Computed values

potassium iron selenide (KFeSe₂) (No. 5), neutral point defect v(Fe), 32-atom host supercell; GGA-PBEsol; total magnetic moment per cell: 2 Bohr magnetons; maximum local spin moment: 2.624 Bohr magnetons
intermetallic AgCu₂Sn, slab cut parallel to the (100) plane, approximately 9 Å thick, indexed in the ordered unit cell, with Al on the outermost Sn sites; r²SCAN; density of states N(E) averaged over approximately E_F ± 0.2 eV: 0.354 states/eV per atom
antifluorite Rb2S (Fm-3m); GGA-PBE; conduction-band effective mass: 0.34 mₑ
vanadium tungsten nitride (VW₂N₃) (No. 38), neutral point defect Va(N) (next to 6 W), 30-atom supercell, elemental reference states; r²SCAN; formation energy: 0.18 eV
Nb2CN (Imm2), O substituting for N, 1 in 8; MACE-MPA-0 (machine-learned potential); energy of substitution: -1.24 eV
intermetallic NiAl₃ (11-20) surface (No. 166), 5.6-Å-thick slab; vdW-DF-cx (remark: doubtful: it includes the strain energy of another functional's geometry); surface formation energy: 1.56 J/m^2
BeSnAs2 (R3m), (11-20) surface, 8.0 Å film; BLYP+D3(BJ); surface formation energy: 0.98 J/m^2
ZrSiTe (100) surface (No. 129), 3.7-Å-thick slab; GGA-PBE; workfunction: 4.51 eV
beta-GaTe, 2D sheet, number of layers: 2; PBE+D3; conduction band minimum below the vacuum level: 4.08 eV
Hf4Ti2SiGeO16 (Pmmm); GGA-PBE; hole effective mass (harmonic mean over directions): 1.919 mₑ
hafnium silicide (HfSi), slab cut parallel to the (100) plane, approx. thickness 10 Å, Zr instead of the outermost Hf; GGA-PBEsol; workfunction: 2.73 eV
HfZrCN (R3m), neutral C interstitial, 28-atom cell; GGA-PBEsol; maximum host-atom displacement: 0.338 angstrom
B₂AsN (No. 115); DFT-LDA; θ_D from the mean sound velocity: 963.3 K
intermetallic Al₂Cu (No. 47); r2SCAN+D4; density of states N(E) averaged over approximately E_F ± 0.4 eV: 0.312 states/eV per atom
intermetallic ReRu (10-10) surface (No. 166), 5.5-Å-thick slab; GGA-PBEsol; surface formation energy: 3.38 J/m^2
barium zirconium lead oxide (Ba₂ZrPbO₆) (No. 87); DFT-LDA (remark: doubtful: it includes the strain energy of another functional's geometry); enthalpy of formation: -2.84 eV per atom
Ni2Cu3 (C2/m); GGA-PBE; lattice constant a: 7.961 angstrom; lattice constant b: 3.595 angstrom; unit-cell parameter c: 5.639 angstrom; density: 8.891 g/cm³; average distance from each atom to its closest neighbor: 2.518 angstrom; angle β between the conventional lattice vectors a and c: 134.5 °
ZrSeTe, point defect Bi(Te) in a sheet, in-plane strain ε_xx = ε_yy = -2%, 8.33% Bi; GGA-PBE; vertical distance between the top and bottom atoms: 3.682 angstrom; average of the 3 shortest interatomic distances from the doping site: 3.130 angstrom; relative variation of the area per atom: 0.000 %
Li2MnO2 (P-3m1), (0001) surface, 15.7 Å film; GGA-PBEsol; surface formation energy: 0.47 J/m^2
Mo₃ReS₆Se₂ (No. 8); GFN1-xTB (tight binding) (remark: doubtful: it relaxed to a cell whose proportions differ from the given one's by over 8%); density of states N(E) averaged over approximately E_F ± 0.4 eV: 0.246 states/eV per atom
silver lithium chloride (AgLiCl₂) (No. 166), (10-10) surface, 8.6-Å-thick slab; HSE03; conduction band minimum below the vacuum level: 3.63 eV
hafnium sulfide (Hf₂S) (No. 194), point defect Br(S), 1 of 8 replaced; GGA-PBE; lattice constant a: 3.382 angstrom; unit-cell parameter c: 11.98 angstrom; average of the 6 shortest interatomic distances from the doping site: 2.758 angstrom; change in cell volume per atom: 1.057 %
Zr₃InCN₃ (No. 123); GGA-PBEsol; alloy formation enthalpy from the Pm-3m parent compounds In₄CN₃ and Zr₄CN₃: 79.96 meV per atom
ordered In₀.₅Ga₀.₅Se (No. 164); revPBE+D3(BJ); theoretical E_gap: 0.53 eV
ordered In₀.₅Ga₀.₅P₀.₅As₀.₅ (No. 160); PBE+D3(BJ); theoretical energy gap between occupied and unoccupied states: 0.000 eV
ordered Cd₀.₅Zn₀.₅Te (No. 160); bond-order (force field); average volume per atom: 30.7 Å³/atom
ordered Sc₀.₄In₀.₂Al₀.₂Ga₀.₂N (No. 44); DFT-LDA; hole effective mass (harmonic mean over directions): 0.473 mₑ
GeSiN₂O (010) surface (No. 8), 4.5-Å-thick slab; HSE; conduction band minimum below the vacuum level: 5.24 eV
HfSiC₂ (No. 156), point defect In(Si) (site 3 of 3), 1 of 9 replaced; MS2 (remark: doubtful: it includes the strain energy of another functional's geometry); energy of substitution: 2.51 eV
sodium bismuth titanium oxide (NaBiTi₂O₆) (No. 146), neutral point defect Na(Ti) (6-fold site), 30-atom supercell, elemental reference states; r²SCAN; formation energy: 9.37 eV
MgTiCu2 (P4/mmm), Ta substituting for Ti, 25% Ta; GGA-PBE; density of states N(E) averaged over approximately E_F ± 0.4 eV: 0.706 states/eV per atom; spin polarisation near the Fermi level: 3.95 %; total magnetic moment per cell: 1.517 Bohr magnetons; maximum local spin moment: 0.370 Bohr magnetons
BiSeI (010) surface (No. 62), 4.2-Å-thick slab; HSE; conduction band minimum below the vacuum level: 3.79 eV [experimental value: BiSeI (Pnma): electron affinity 4.1 eV (film, UPS ionisation energy minus the measured optical gap)]